DFT results

Task: estimate the HSE result for the (11-20) surface of Mg5S4Se (space group R3m) (6.0 Å film).
Answer: ionization potential 6.6 eV

Q: What does r2SCAN+rVV10 give for a film, in (100) orientation, of ZrO₂ (zirconium dioxide) (slab thickness of about 8 Å)?
A: The ionization potential is 7.7 eV.

Q: What does HSE06@PBE give for the (100) surface of TlGaSe2 (space group I4/mcm) (15.6 Å film)?
A: The ionization potential is 5.8 eV.

Q: What does PBE+D3(BJ) give for a two-dimensional crystal of SnGeSe₄ (space group P2/m, monoclinic) (4 monolayers)?
A: The ionization potential is 5.7 eV.

Task: estimate the PBE+D3(BJ) result for a two-dimensional crystal of Sn₃GeSe₈ (space group P2/m, monoclinic) (number of layers: 1).
Answer: ionization potential 5.8 eV

Q: What does PBE0@PBE give for a (0 0 1)-oriented scheelite-type PWO surface (film 9.0 angstroms in thickness)?
A: The ionization potential is 8.1 eV.

Task: estimate the LDA result for a sheet of Hf2TiS6 (space group C2/m) (1 layer).
Answer: ionization potential 6.3 eV

Task: estimate the r2SCAN+D3(BJ) result for a two-dimensional crystal of CdGeI₆ (space group P312, trigonal) (number of layers: 1).
Answer: ionization potential 6.3 eV

Task: estimate the PBE+D3(BJ) result for the (11-20) surface of Zn2SSe (space group R3m) (7.8 Å film).
Answer: ionization potential 5.9 eV

Q: What does r²SCAN give for the (100) surface of In2GaAsSb2 (space group Imm2) (8.9 Å film)?
A: The ionization potential is 4.8 eV.

Task: estimate the HSE06@PBE result for a (0001) film of Si3N4 (about 7 Å thick, with As for the outermost N).
Answer: ionization potential 5.9 eV

Task: estimate the HSE result for the (11-20) surface plane of LiAlS₂ (lithium aluminum disulfide) (space group R3m, rhombohedral) (film 11.3 angstroms in thickness).
Answer: ionization potential 6.6 eV

Task: estimate the GGA-PBEsol result for a two-dimensional crystal of SnGeBi₄Se₄Te₄ (remark: doubtful).
Answer: ionization potential 4.9 eV

Q: What does PBE+D3 give for a two-dimensional crystal of Li₂TeO₃ (lithium tellurite) (space group C2/c, monoclinic) (number of layers: 1)?
A: The ionization potential is 5.4 eV.

Task: estimate the HSE06+D3(BJ) result for a (1 1 0)-oriented cubic aluminum arsenide surface (film 10.1 angstroms in thickness).
Answer: ionization potential 5.8 eV
In experiments on AlAs (F-43m), the ionisation energy is 6 eV.

Q: What does LDA give for a sheet of HfZr2TiS8 (space group Amm2) (1 layer)?
A: The ionization potential is 6.4 eV.

Task: estimate the PBE+D3(BJ) result for a (0001)-oriented alpha-quartz silica surface (space group P3₂21, trigonal) (film 11.0 angstroms in thickness).
Answer: ionization potential 8.5 eV
In the lab, SiO2 (amorphous) shows an ionisation energy of 9.4 eV.

Q: What does PW91 give for a (1 1 0)-oriented thortveitite-type indium disilicate surface (film 10.4 angstroms in thickness)?
A: The ionization potential is 7.3 eV.

Task: estimate the HSE result for a (0 0 1)-oriented B1 lead selenide surface (film 18.5 angstroms in thickness).
Answer: ionization potential 4.7 eV

Task: estimate the r2SCAN+D3(BJ) result for a two-dimensional crystal of 3R-tungsten disulfide (5 monolayers) (remark: doubtful).
Answer: ionization potential 5.1 eV
In experiments on WS2 (R3m), the ionisation energy is 5.74 eV (film, 1 layer).

Q: What does HSEsol give for a (11-20)-oriented Zn₂SeTe surface (space group P3m1, trigonal) (film 8.3 angstroms in thickness)?
A: The ionization potential is 6.1 eV.

Q: What does LDA give for a (1 1 0)-oriented MgZnTe₂ surface (space group Pmc2₁, orthorhombic) (film 3.9 angstroms in thickness)?
A: The ionization potential is 5.9 eV.

Q: What does r²SCAN give for a (1 1 0)-oriented zinc-blende copper(I) chloride surface (space group F-43m, cubic) (film 11.2 angstroms in thickness)?
A: The ionization potential is 5.6 eV.

Task: estimate the PBEsol0 result for a (11-20)-oriented SiGe surface (space group P-6m2, hexagonal) (d_slab = 5.9 Å, hydrogen termination).
Answer: ionization potential 5.8 eV

Task: estimate the HSE result for a sheet of Mo2WS3Te3 (remark: doubtful).
Answer: ionization potential 6.2 eV

Task: estimate the PBE+D3 result for a (11-20)-oriented Al₅PAs₄ surface (space group R3m, rhombohedral) (film 8.0 angstroms in thickness).
Answer: ionization potential 5.3 eV

Task: estimate the r²SCAN result for a two-dimensional crystal of Sc₂Se₂Te (space group R-3m, rhombohedral) (2 monolayers).
Answer: ionization potential 6.0 eV

Q: What does GGA-PBE give for the (11-20) surface of LiCuS (space group P63/mmc) (3.9 Å film)?
A: The ionization potential is 4.2 eV.

Q: What does GGA-PBEsol give for a (11-20)-oriented InAl₂P₃ surface (space group P3m1, trigonal) (film 4.0 angstroms in thickness)?
A: The ionization potential is 5.8 eV.

Task: estimate the GGA-PBEsol result for the (11-20) surface of ZnCdSe2 (space group R3m) (6.2 Å film).
Answer: ionization potential 5.7 eV

Q: What does GGA-PBEsol give for a sheet of WMoS2Se2 (space group Cm) (2 layers) (remark: doubtful)?
A: The ionization potential is 5.2 eV.

Task: estimate the PW91 result for the (010) surface of SnSi2Ge3 (space group Imm2) (18.2 Å film, hydrogen-capped).
Answer: ionization potential 4.2 eV